Calculated properties

Formula; Space group; Case; Theory; Remark; Result; observed
manganese(II) iodide; Pnnm, no. 58; -; r2SCAN+U; -; enthalpy of formation -0.8 eV per atom; MnI2 (P-3m1): formation enthalpy -0.8388 eV/atom (298 K)
CsNaAs2O6; P1; -; DD-r2SCANH with spin-orbit coupling; -; Eg^dir − Eg (DD-r2SCANH) 0.15 eV; -
WAlBa2O6; Fm-3m, no. 225; -; r2SCAN; -; "site magnetic moment (max.) 0.45 Bohr magnetons; magnetization 0.09 T; absolute value of the spin polarization at EF 100 %; energy of the lowest non-ferromagnetic order relative to the ferromagnetic state 10 meV per magnetic atom"; -
BaLi2S2; I4/mmm, no. 139; -; r2SCAN; -; net magnetization 0.0 μ_B/atom; -
TaCuTl2Se4; Fddd, no. 70; -; r2SCAN+rVV10; -; atomic volume 28 A^3/atom; -
TeOF2; Pnma, no. 62; -; r2SCAN+rVV10; -; atomic volume 14 A^3/atom; TeOF2 (P21): volume 15.07 Å³/atom (diffraction)
V2RbTe2; P4/mmm, no. 123; -; r2SCAN+rVV10; -; atomic volume 27 A^3/atom; -
CsBi(SO4)2; P321; -; r2SCAN+rVV10; -; atomic volume 17 A^3/atom; -
sodium chloride; -; -; r2SCAN+rVV10; -; "density ρ 2.25 g/cm³; ΔE vs. competing phases -508 meV per atom; cohesive energy per atom 3.37 eV per atom"; density 2.165 g/cm³ (printed as relative density), cohesive energy 3.23 eV per atom (from measured lattice energy, ionisation energy and electron affinity)
CrCl; P4/nmm, no. 129; -; r2SCAN+U; -; net magnetization 0.0 μ_B/atom; -
cobalt metavanadate; I4/mmm, no. 139; -; r2SCAN+U; -; "site magnetic moment (max.) 2.49 Bohr magnetons; magnetization 0.00 T; energy of the lowest non-ferromagnetic order relative to the ferromagnetic state -14 meV per magnetic atom"; "CoV2O6 (C2/m): ordered moment 4.77 μB (for Co, 4 K, neutron powder diffraction); CoV2O6 (P-1): saturation moment per atom 0.3556 μB (single crystal, in a saturating field, magnetisation)"
V4Sb2H; I4/mmm, no. 139; ion: H, by: vacancy; the learned potential PET-OMat (on structures that it relaxed and DFT didn't); -; hydrogen vacancy migration energy Em (machine-learning interatomic potential) 1.17 eV; -
Co3Ni11Na3O28; P1, no. 1; -; r2SCAN+rVV10; -; K0 69 GPa; -
Pr2BeSi2B3; Cmmm; -; PBE; -; "density ρ 5.08 g/cm³; ΔE vs. competing phases -32 meV per atom; DOS at EF 0.20 per eV per atom"; -
FeCa2LiN2; I-42m, no. 121; -; r2SCAN; -; "current spin polarization P (maximized over direction) 0.0 %; maximum altermagnetic spin splitting 0.00 eV; avg. altermagnetic splitting ΔE_avg 0.000 eV; altermagnetic (AM) stabilisation energy ΔE = min(E_non-AM) − min(EAM) -7.0 meV per magnetic atom"; -
Fe3Li2O5; P1, no. 1; element: Fe; r2SCAN, calibrated; -; ⁵⁷Fe isomer shift 0.65 mm/s; -
Ca2WPN5; Ima2; -; G0W0 with the Wannier-Mott model (from r2SCAN); with the binding by the Wannier-Mott model; computed G0W0+BSE optical gap 1.67 eV; -
GaCoMn2; R-3m, no. 166; -; PBE; -; "site magnetic moment (max.) 2.80 Bohr magnetons; magnetization 0.00 T; absolute value of the spin polarization at EF 0.0 %"; GaCoMn2 (F-43m): saturation moment per atom 0.525 μB (5 K, magnetometry)
CdZnO4H4; Pm, no. 6; -; r2SCAN+D4; -; atomic volume 9 A^3/atom; -
NpGaGe; Cc; -; r2SCAN; -; "density ρ 9.72 g/cm³; cohesive energy per atom 4.28 eV per atom; DOS at EF 0.116 per eV per atom"; -
AlPd8Rh; Cmmm, no. 65; -; PBE; -; net magnetization 0.0 μ_B/atom; -
InSiI5; P-1, no. 2; -; r2SCAN+rVV10; -; atomic volume 43 A^3/atom; -
AgTaS3; Cmcm; -; rev-vdW-DF2; -; atomic volume 18 A^3/atom; volume 18.39 Å³/atom (diffraction)
V2OCl2; Fddd, no. 70; double counting: following, kelvin: 600; PBEsol+DMFT at 600 K; -; share of the density of states projected onto magnetic ions at the poorer gap edge in dynamical mean-field theory (0 if there is no gap or a wide band sets it) 89 %; -